B2 ScAg, at 5 gigapascals by PBEsol => volume per atom 18.4 Å3/atom [measured: ScAg (Pm-3m) at ambient pressure: volume 19.86 Å³/atom (diffraction)]
orthorhombic silicon disulfide by LDA => volume per atom 22.5 Å3/atom [measured: volume 24.65 Å³/atom (diffraction)]
alpha-quartz silica [P3$_{1}$21, #152], biaxially strained by -1.5% in the (0001) plane by PBE+D3 => volume per atom 11.8 Å3/atom [measured: unstrained SiO2 (P3221): volume 13.03 Å³/atom (diffraction)]
CdIn2S4 [Fd-3m] by PBE => volume per atom 23.8 Å3/atom [measured: volume 22.48 Å³/atom (diffraction)]
L11 PtCu, at 5 gigapascals by PBE => volume per atom 13.7 Å3/atom
AlB2-type molybdenum diboride by PBE => volume per atom 8.8 Å3/atom [measured: volume 8.36 Å³/atom (diffraction)]
tetragonal YGaN$_{2}$ [P-4m2, #115] by PW91 => volume per atom 15.1 Å3/atom
tetragonal ZrAu$_{2}$ [I4/mmm, #139] by CHGNet 0.3.0 (machine-learned potential) => volume per atom 19.4 Å3/atom
fluorite-type AuGa$_{2}$, under uniaxial strain of -1.5% in the [001] direction by r2SCAN => volume per atom 18.9 Å3/atom [measured: unstrained AuGa2 (Fm-3m): volume 18.57 Å³/atom (diffraction)]
hexagonal AlCu [P-6m2, #187] by EAM (force field) (remark: doubtful: it relaxed to a cell whose proportions differ from the given one's by over 8%) => volume per atom 14.3 Å3/atom [measured: AlCu (C2/m): volume 14.03 Å³/atom (diffraction)]
rock-salt ScSb [Fm-3m] by PBEsol => volume per atom 24.4 Å3/atom [measured: volume 25.14 Å³/atom (diffraction)]
trigonal ScAlN$_{2}$ [P3m1, #156], biaxially strained by +2.4% in the (0001) plane by PET-OMAD-S (machine-learned potential) => volume per atom 12.3 Å3/atom